Computed values

Task: estimate the PBEsol result for zircon-type LuVO4 (I41/amd) (+1% uniaxial strain along [110], other dimensions held).
Answer: calculated smallest direct gap 2.873 eV
Experiment gives LuVO4 (I41/amd) an optical gap of 3.76 eV (at an unstated temperature, by optical absorption, on a single crystal).

Q: What does CAM-B3LYP give for tetragonal PtS (P4_2/m, tetragonal)?
A: The calculated smallest direct gap is 4.281 eV.
Experimentally, PtS (P42/mmc) has a band gap of 1.4 eV (powder, diffuse reflectance).

Task: estimate the DSH result for rhombohedral InGaZnO4 (R3m, rhombohedral) (+3% biaxial strain in the (11-20) plane, other dimensions held).
Answer: calculated smallest direct gap 3.599 eV
Experimentally, unstrained InGaZnO4 (R-3m) has a band gap of 3.27 eV (powder, optical gap).

Task: estimate the HSE06+D3 result for triclinic C7H3ClN2O2 (P-1, triclinic) (-0.8% uniaxial strain along [010]).
Answer: calculated smallest direct gap 3.934 eV

Q: What does HSEsol give for BaRuO3 (P21/m) (on the lattice of SrRuO3)?
A: The calculated smallest direct gap is 1.483 eV, the shear modulus (Hill average) is 80.89 GPa, the Young's modulus (Hill average) is 215.9 GPa, the Poisson's ratio (Hill average) is 0.334, the longitudinal speed of sound in a polycrystal is 6.423 km/s and the transverse speed of sound in a polycrystal is 3.203 km/s.

Task: estimate the PBEsol result for a two-dimensional crystal of TaReS2Se2.
Answer: calculated smallest direct gap 1.436 eV

Q: What does HSEsol give for orthorhombic InBr (Cmcm, orthorhombic)?
A: The calculated smallest direct gap is 1.398 eV.
Measurements on it find a smallest direct gap of 2.33 eV (2 K, polarised reflection).

Task: estimate the B1WC result for monoclinic C8H6Se2 (P2_1/c, monoclinic) (at 1 GPa).
Answer: calculated smallest direct gap 3.469 eV

Q: What does LDA give for As2Se3S (Cm)?
A: The calculated smallest direct gap is 0.804 eV.

Task: estimate the HSEsol result for chalcopyrite AgInTe2 (+0.5% biaxial strain in the (100) plane).
Answer: calculated smallest direct gap 0.867 eV
In the lab, unstrained AgInTe2 (I-42d) shows a smallest direct gap of 1.12 eV (300 K, absorption).

Task: estimate the vdW-DF3-opt1 result for triclinic CH8N4O4S (P-1, triclinic) (at 1 GPa).
Answer: calculated smallest direct gap 5.331 eV

Q: What does HSE06 give for tetragonal BaCuPSe4 (I-4, tetragonal)?
A: The calculated smallest direct gap is 2.544 eV and the hole mass (harmonic mean over directions) is 0.903 m_e.